r2SCAN+D3(BJ)-ATM predicts that Na2GeMoN4 [I-4, tetragonal] (+1.6% [001] uniaxial strain) has a strain energy per atom of 0.612 meV/atom and a uniaxial stress σ (positive in tension) of 0.886 GPa.

SCAN+rVV10 gives Cs5Rb3Te4 [Pm] a calculated E_gap of 2.2 eV.

DFT-PBEsol gives InAlPAs [Pmm2, orthorhombic] (-3.6% isotropic strain within the (010) plane) a calculated smallest direct gap of 0.786 eV.

DFT (r2SCAN) gives BaNi2Cd [R-3m, rhombohedral] (keeping the BaRh2Cd lattice) a density of states within about 0.2 eV of the Fermi energy of 0.726 states/eV per atom and a mean magnitude of the group velocity on the Fermi surface of 4.384 10⁵ m/s.

r2SCAN+D3(BJ) predicts that AlGaSnI6 [R3, rhombohedral] (-0.5% [1-100] uniaxial strain) has a strain energy per atom of 0.057 meV/atom and a uniaxial stress σ (positive in tension) of -0.088 GPa.

DFT-PBEsol predicts that SiSe2 (silicon diselenide) [I-42d, tetragonal] (pressurized to 6 GPa) has a volume of 21 Å^3/atom. When SiSe2 (Ibam) at ambient pressure is measured, the volume is 28.25 Å³/atom (diffraction).

DFT-PBEsol predicts that LiNaAl2S4 [I-4, tetragonal] has a m_e* of 0.58 mₑ.

PET-MAD-S 1.6 (machine-learned potential) predicts that AuBiTe2 [R-3m, rhombohedral] has a volume of 29 Å^3/atom.

SevenNet-0 (machine-learned potential) gives TiV2SiC4 [P3m1, trigonal] (keeping the TiMo2SiC4 lattice) (remark: doubtful: it relaxed to a cell whose proportions differ from the given one's by over 8%) a lowest zone-centre optic mode frequency (negative when imaginary) of 76.04 1/cm.

hybrid DFT (HSE06) predicts that Sr2InTaO6 [Fm-3m, cubic] (keeping the Sr2FeTaO6 lattice) (remark: without LO-TO splitting) has a top zone-centre optical mode of 994 1/cm.

r2SCAN+D3(BJ) predicts that Sr2NH [P-3m1] has an E_f of -0.8 eV per atom.

EDIP (force field) gives beta-silicon carbide (+1% isotropic strain within the (111) plane) a volume of 11 Å^3/atom. Experiment gives unstrained SiC (F-43m) a volume of 10.35 Å³/atom (diffraction).

hybrid DFT (HSE06) predicts that Pd2In3 [P-3m1] (+2.4% uniaxial strain along [0001], other dimensions held) has a lowest zone-centre optic mode frequency (negative when imaginary) of 85.96 1/cm.

PET-OMat-S (machine-learned potential) predicts that Ta4RuCo [I422, tetragonal] (remark: without LO-TO splitting) has a top zone-centre optical mode of 289 1/cm.

PET-OMAD-S (machine-learned potential) predicts that Hf3Pd3Cu2AuIn3 [Imm2, orthorhombic] has a VRH shear modulus G of 36.38 GPa, a Young's modulus E in the Hill approximation of 100.4 GPa, a frequency of the highest optical mode at Γ in the computed cell of 173.8 1/cm, a mixing energy relative to HfPdCuIn and HfPdAuIn in the F-43m structure of 5.652 meV/atom, a Hill-averaged Poisson ratio of 0.380 and a polycrystalline longitudinal sound velocity of 3.898 km/s.

HSEsol predicts that α-iron disilicide (+2% [001] uniaxial strain) has a volume of 12 Å^3/atom. Experiment gives unstrained FeSi2 (P4/mmm) a volume of 12.88 Å³/atom (diffraction).

r2SCAN+D4 gives BeCd2ZnTe4 [R3m, rhombohedral] (remark: doubtful: it includes the strain energy of another functional's geometry) an E_f of -0.5 eV per atom.

DFT-PBEsol predicts that Ti2N (dititanium nitride) [P-3m1, trigonal] (under +3.6% shear between [11-20] and [1-100]) (remark: without LO-TO splitting) has a top zone-centre optical mode of 626 1/cm.

r2SCAN+D3(BJ) predicts that La2OS2 [P4/nmm, tetragonal] has a m_e* of 0.46 mₑ.

DFT (r2SCAN) predicts that TaMoAuPt [Pmmm, orthorhombic] has a volume of 16 Å^3/atom.

PBEsol+D3 predicts that K6Au4BrCl [I4/mmm, tetragonal] has a volume of 26 Å^3/atom.

DFT (r2SCAN) predicts that Ca3Al [Pm-3m, cubic] has a lowest zone-centre optic mode frequency (negative when imaginary) of 116.0 1/cm.

DFT-PBEsol predicts that BaSe3 (barium triselenide) [P-421m, tetragonal] has an a of 7.219 angstrom, a unit-cell edge length c of 4.134 angstrom, a ρ of 5.770 g cm⁻³ and a nearest-neighbor distance averaged over all atoms of 2.627 angstrom. As measured, it has a = 7.28, c = 4.25 Å (BaS3 type, X-ray powder diffraction) and a density of 5.52 g/cm³ (BaS3 type, X-ray powder diffraction).

HSEsol predicts that Mg4Rh3Ir [R-3m, rhombohedral] has a volume of 14 Å^3/atom.